Calculated properties

r²SCAN run on η-Ru2Zr4N, hafnium at the zirconium position (HfZr) (6-fold site), substitution level 1/16 finished: cell length a = 12.36 angstrom, mean dopant-site bond length (CN = 6) = 2.693 angstrom, atomic volume change ΔΩ/Ω_0 = -0.227 %
GGA-PBE run on Mg2STe (Cm), Bi substituting for Te (site 1 of 2), 12.5% Bi finished: cell length a = 15.87 angstrom, b-axis lattice constant = 4.269 angstrom, unit-cell parameter c = 7.561 angstrom, mean dopant-site bond length (CN = 4) = 2.829 angstrom, atomic volume change ΔΩ/Ω_0 = 0.483 %
GGA-PBEsol run on Ta5ZrC6 (No. 164), boron at the carbon position (BC) (site 3 of 3), B doping level: 16.7% finished: cell length a = 3.180 angstrom, unit-cell parameter c = 15.59 angstrom, mean dopant-site bond length (CN = 6) = 2.265 angstrom, atomic volume change ΔΩ/Ω_0 = 1.383 %
GGA-PBEsol run on K4PtNiH4 (P4/mmm) finished: cell length a = 4.024 angstrom, unit-cell parameter c = 11.98 angstrom, density = 3.546 g/cc, mean nearest-neighbor separation = 2.075 angstrom, minimum atomic pair distance r_min = 1.564 angstrom
GGA-PBEsol run on willemite-II silicon nitride, oxygen at the nitrogen position (ON), substitution level 1/16 finished: cell length a = 6.474 angstrom, mean dopant-site bond length (CN = 3) = 1.820 angstrom, atomic volume change ΔΩ/Ω_0 = 0.764 %
PBE+D3(BJ) run on ordered In0.75Ga0.25Se (No. 156), antimony at the selenium position (SbSe) (site 2 of 4), substitution level 1/16 finished: cell length a = 3.980 angstrom, unit-cell parameter c = 16.66 angstrom, mean dopant-site bond length (CN = 3) = 2.797 angstrom, atomic volume change ΔΩ/Ω_0 = 0.738 %
GGA-PBE run on TiTa3C4 (No. 221), niobium at the titanium position (NbTi), substitution level 1/4 finished: cell length a = 4.456 angstrom, mean dopant-site bond length (CN = 6) = 2.259 angstrom, atomic volume change ΔΩ/Ω_0 = 0.524 %
GGA-PBEsol run on NiCoSi4, (11-20) slab, approximately 9 Å thick, {110} in cubic notation finished: cell length a = 6.527 angstrom, b-axis lattice constant = 6.541 angstrom, mean nearest-neighbor separation = 2.289 angstrom, thickness t measured between outermost atomic centres = 7.625 angstrom
r²SCAN run on CuCaP (No. 194) finished: cell length a = 4.011 angstrom, unit-cell parameter c = 7.892 angstrom [expt.: a = 4.06, c = 7.811 Å (powder XRD)]
r²SCAN+D3(BJ) run on ordered Hf0.5Ti0.5SeTe (No. 156) finished: cell length a = 3.759 angstrom, unit-cell parameter c = 12.86 angstrom
GGA-PBE run on In2O3 (C2/m) finished: cell length a = 13.30 angstrom, b-axis lattice constant = 3.425 angstrom, unit-cell parameter c = 6.550 angstrom, density = 6.384 g/cc, mean nearest-neighbor separation = 2.088 angstrom, angle β between the conventional lattice vectors a and c = 104.5 ° [expt.: In2O3 (Ia-3): density 7.08 g/cm³ (298 K)]
GGA-PBE run on InYN2 (No. 123) finished: cell length a = 3.411 angstrom, unit-cell parameter c = 4.825 angstrom